DFT results

## Ta3Mn3Co3Al2Ga (Imm2, #44)
r²SCAN results
volume per atom: 12.8 Å³ per atom

## InBiTe2 (R-3m, #166)
r²SCAN results
volume per atom: 33.7 Å³ per atom

## Sr2ZnHg2Al (P-6m2, #187)
AM05 results
volume per atom: 25.6 Å³ per atom

## ZrInSn (Cmcm, #63)
r²SCAN results
volume per atom: 22.7 Å³ per atom

## Pd4AgHg2 (Immm, #71)
r²SCAN results
volume per atom: 16.7 Å³ per atom

## Sr2Au4SnGe3 (P-4m2)
PET-OMAD-S (machine-learned potential) results
volume per atom: 21.8 Å³ per atom

## ScIrO4 (P2_1/c, #14)
r2SCAN+rVV10 results
volume per atom: 11.0 Å³ per atom

## Ta2Re2W3 (Cm, #8)
PET-OMAD-S (machine-learned potential) results
volume per atom: 15.8 Å³ per atom

## Ti4Mn4Co4SnGe3 (P-43m, #215)
r2SCAN+rVV10 results
volume per atom: 12.3 Å³ per atom

## PtAuB2 (F222, #22)
MACE-MPA-0 (machine-learned potential) results
volume per atom: 14.1 Å³ per atom

## Cs2K2CdAs2 (R-3m)
GGA-PBEsol results
volume per atom: 42.1 Å³ per atom

## NbRh2Al3 (P4/mmm, #123)
r²SCAN results
volume per atom: 14.4 Å³ per atom

## La4Y3ScO12 (P-1, #2)
GGA-PBEsol results
volume per atom: 14.5 Å³ per atom

## CsNaPH (P3m1, #156)
GGA-PBEsol results
volume per atom: 26.2 Å³ per atom

## U2Ir2Ga (P4/mbm, #127)
MACE-MPA-0 (machine-learned potential) results
volume per atom: 20.0 Å³ per atom

## Pd2Cd3In3 (Amm2, #38)
N12 results
remark: doubtful: it relaxed to a cell whose proportions differ from the given one's by over 8%
volume per atom: 20.1 Å³ per atom

## Li3YAs2 (P-3m1, #164)
r2SCAN+SOC results
volume per atom: 17.5 Å³ per atom

## IrO2 (P4_2/mnm, #136)
GGA-PBEsol results
volume per atom: 10.5 Å³ per atom
observed: volume 10.68 Å³/atom (diffraction)

## LiAgCuTaTe4 (P222, #16)
LDA results
volume per atom: 28.1 Å³ per atom

## Li2CdSiTe4 (I-42m, #121)
rMS-RPBEl results
volume per atom: 31.7 Å³ per atom

## B2CV6 (R-3, #148)
GGA-PBEsol results
volume per atom: 10.9 Å³ per atom

## Sn3C2Si7 (Cm)
GGA-PBEsol results
volume per atom: 18.2 Å³ per atom

## YRuO3 (Pnma, #62)
r²SCAN results
volume per atom: 11.4 Å³ per atom

## W3S5Te (Cm)
HSE06+D3 results
volume per atom: 19.3 Å³ per atom